| crystal | symmetry | system | experiment | functional | remark | result |
|---|---|---|---|---|---|---|
| MoSTe | P3m1 | - | - | r2SCAN+rVV10 | - | theoretical band gap 0.00 eV |
| orthorhombic BiO7Y3 | #63 | - | - | r2SCAN | - | volume 13.9 Å³ per atom |
| SSeTa | - | two-dimensional (2D) nanosheet, +1% uniaxial strain along the shortest lattice vector | - | PET-OMat-S (machine-learned potential) | without LO-TO splitting | top optical phonon 355 cm⁻¹ |
| Mn3CoPd2 | P4/mmm | - | - | PBEsol | - | density 9.024 g/cm³; mean distance to the nearest neighbour 2.566 Å; lattice constant a 2.944 Å; lattice constant c 9.270 Å; mean distance from the Co site to its 8 nearest neighbours 2.489 Å |
| monoclinic BrI5Ti2 | #8 | - | - | r2SCAN+rVV10 | doubtful | hole mass (harmonic mean over directions) 4.199 m_e |
| Be4FeSi | F-43m | - | - | BEEF-vdW | - | bulk modulus 175 GPa |
| NiCo4Pd | P3m1 | - | - | PBEsol+DMFT | - | theoretical band gap 0.00 eV |
| tetragonal GeSe2 | #92 | - | GeSe2 (P21/c): band gap = 2.5 eV (crystalline) | HSE06 | - | theoretical smallest direct gap 2.500 eV; hole mass (harmonic mean over directions) 0.761 m_e |
| orthorhombic C5H5BrClN | #29 | at 1.5 gigapascals | - | rVV10 | - | hole mass (harmonic mean over directions) 3.005 m_e |
| monoclinic AsS | #15 | at 6 gigapascals | AsS (C2/c) at ambient pressure: volume = 25.21 Å³/atom (diffraction) | r2SCAN+D3(BJ) | - | volume 20.2 Å³ per atom |
| triclinic H2KO6RbS2 | #1 | -3% [001] uniaxial strain | - | PET-OMAD-S (machine-learned potential) | - | volume 14.2 Å³ per atom |
| monoclinic FInSe | #12 | - | - | SevenNet-0+D3(BJ) (machine-learned potential) | - | shear modulus (Hill average) 17.70 GPa; Young's modulus (Hill average) 46.46 GPa; Poisson's ratio (Hill average) 0.313 |
| CsCl-type HfRu | - | - | volume = 16.90 Å³/atom (diffraction) | LAK | - | volume 17.4 Å³ per atom |
| alpha-oxygen (O) | - | (100)-plane biaxial strain: -3% | - | rVV10 | - | longest distance from O to its first shell of neighbours 1.228 Å; strain normal to the (100) plane 2.966 % |
| monoclinic BrN3Pb | #11 | fixed PbN3Cl cell | - | GW (G0W0@r2SCAN) | - | onset of strong absorption (10 per μm) 4.457 eV; reflectance at 589 nm 16.90 %; refractive index at 589 nm 2.396; extinction coefficient at 589 nm 0.000; refractive index at 193 nm 2.270; extinction coefficient at 193 nm 1.728 |
| tetragonal Ga2GeIr4SnSr4 | #107 | - | - | PET-OMAD-S (machine-learned potential) | - | elastic constant C44 29.33 GPa; Poisson's ratio (Hill average) 0.211; longitudinal speed of sound in a polycrystal 3.397 km/s; transverse speed of sound in a polycrystal 2.055 km/s; elastic Debye temperature 236.9 K |
| Zn2V3MnO8 | R-3m | -1.5% biaxial strain in the (0001) plane | - | PBEsol | - | net moment 0.67 μB per atom |
| monoclinic SeTe4Zn5 | #8 | +1% [001] uniaxial strain | - | r2SCAN | - | longest distance from Te to its first shell of neighbours 2.666 Å; mean transverse strain -0.225 % |
| orthorhombic Cd2S2SeTeZn2 | #39 | - | - | PET-OMat-S (machine-learned potential) | - | transverse speed of sound in a polycrystal 2.037 km/s; elastic Debye temperature 228.7 K |
| tetragonal Mn7Pd9 | #139 | - | - | r2SCAN | - | net moment 0.28 μB per atom |
| trigonal Fe3Mn2Ni5 | #156 | - | - | MACE-MPA-0 (machine-learned potential) | - | shear modulus (Hill average) 77.39 GPa; Young's modulus (Hill average) 202.1 GPa; elastic constant C11 283.2 GPa; elastic constant C12 133.7 GPa; elastic constant C13 95.41 GPa; elastic constant C33 346.9 GPa |
| CuPt-ordered AsIn2P | #160 | - | - | GFN1-xTB (tight binding) | - | bulk modulus 60 GPa |
| orthorhombic MnO8Sc2Te | #65 | antiferromagnetic order between adjacent (010) planes | - | r2SCAN | - | density 4.918 g/cm³; mean distance to the nearest neighbour 1.926 Å |
| tetragonal BiPd6Zr | #123 | - | - | r2SCAN | - | lattice constant a 4.044 Å; lattice constant c 8.135 Å; density 11.72 g/cm³; mean distance to the nearest neighbour 2.815 Å |